DFT results

HSE06 hybrid DFT gives Bi3SbS6 in Pc a computed least direct gap of 0.75 eV. r2SCAN+U gives Mn$_2$CoCsO$_6$ in C2/m, #12 a computed least direct gap of 2.65 eV. HSE06 hybrid DFT predicts that Al$_6$Be$_6$C$_3$Se$_5$S$_4$ in P2, #3 has a computed least direct gap of 2.62 eV. HSE06 hybrid DFT predicts that WInBaKO$_6$ in F$\bar{4}$3m, #216 has a computed least direct gap of 4.61 eV. r2SCAN+U predicts that Ni$_2$AsO$_4$F in Cc, #9 has a computed least direct gap of 3.65 eV. HSE06 hybrid DFT predicts that WYB$_4$ in Pbam, #55 has a computed least direct gap of 0.54 eV, a density of 8.33 g/cm³ and an energy above competing phases of -55 meV/atom. r2SCAN meta-GGA predicts that Tl$_2$NaCl$_3$ in Cmmm, #65 has a computed least direct gap of 3.20 eV. HSEsol predicts that RhSiTe in Pbca, #61 has a computed least direct gap of 0.81 eV, a computed band gap with spin-orbit coupling of 0.64 eV, a density of 7.86 g/cm³ and an energy above competing phases of -37 meV/atom. HSE06 hybrid DFT predicts that NaBi4Mg2O4F9 in Cc has a computed least direct gap of 4.44 eV, a density of 7.07 g/cm³ and an energy above competing phases of 6 meV/atom. HSE06 hybrid DFT gives Er$_2$Rb$_3$Cl$_9$ in P$\bar{3}$m1, #164 (remark: 4f levels left out) a computed least direct gap of 6.05 eV and a computed band gap with spin-orbit coupling of 5.91 eV. r2SCAN+D4 predicts that PtSiS in R3m has a computed least direct gap of 1.32 eV. HSE06 hybrid DFT gives NaGeN in P6$_3$mc, #186 a computed least direct gap of 2.95 eV. HSE06 hybrid DFT predicts that La2W2O9 in P-1 has a computed least direct gap of 4.63 eV, a density of 7.44 g/cm³ and an energy above competing phases of -5 meV/atom. Measurements on Bi2Ti2O7 (Fd-3m) find a band gap of 2.9 eV (powder). r2SCAN+U gives bismuth pyrotitanate (Bi$_2$Ti$_2$O$_7$) in P2$_1$2$_1$2$_1$, #19 a computed least direct gap of 2.99 eV. HSE06 hybrid DFT predicts that SnRb$_4$CsP$_3$ in P2$_1$/c, #14 has a computed least direct gap of 1.55 eV. As measured, SnSe2 (P-3m1) has a smallest direct gap of 1.97 eV (CdI2 type, single crystal, 77 K, allowed direct transitions, optical absorption edge), a band gap of 0.97 eV (trigonal) and a density of 6.01 g/cm³ (trigonal). HSE06+D3 predicts that CdI2-type tin(IV) selenide has a computed least direct gap of 1.84 eV, a computed band gap with spin-orbit coupling of 1.08 eV, a density of 6.21 g/cm³ and an energy above competing phases of -64 meV/atom. HSE06 hybrid DFT gives Tl3GeTe3 in R-3 a computed least direct gap of 1.37 eV. HSE06 hybrid DFT predicts that VCaO$_2$ in R$\bar{3}$m, #166 has a computed least direct gap of 3.33 eV. Measurements on GeO2 (phase not stated) find a density of 4.228 g/cm³ (given as specific gravity). Measurements on GeO2 (rutile, P42/mnm) find a band gap of 4.68 eV (10 K, optical absorption). HSE06 hybrid DFT predicts that GeO2 in P2/m has a computed least direct gap of 4.00 eV, a density of 6.03 g/cm³ and an energy above competing phases of 36 meV/atom. HSE06+D3 gives SrSnS3 in Pnma a computed least direct gap of 1.94 eV, a computed band gap with spin-orbit coupling of 1.63 eV, a density of 4.64 g/cm³ and an energy above competing phases of -32 meV/atom. HSE06 hybrid DFT gives BaGe$_2$P$_2$ in P4$_2$mc, #105 a computed least direct gap of 1.30 eV. HSE06 hybrid DFT gives RbCsGeCl$_6$ in F$\bar{4}$3m, #216 a computed least direct gap of 3.37 eV and a computed band gap with spin-orbit coupling of 3.35 eV. Experiment gives Ag0.5In1.5Te2.5 (alloy) a smallest direct gap of 0.97 eV (298 K) and a band gap of 0.9 eV (298 K, indirect). HSE06 hybrid DFT gives AgIn3Te5 in R3 a computed least direct gap of 1.74 eV and a computed band gap with spin-orbit coupling of 1.48 eV. HSE06 hybrid DFT gives caesium orthovanadate (Cs$_3$VO$_4$) in Pnma, #62 a computed least direct gap of 5.41 eV and a computed band gap with spin-orbit coupling of 5.41 eV.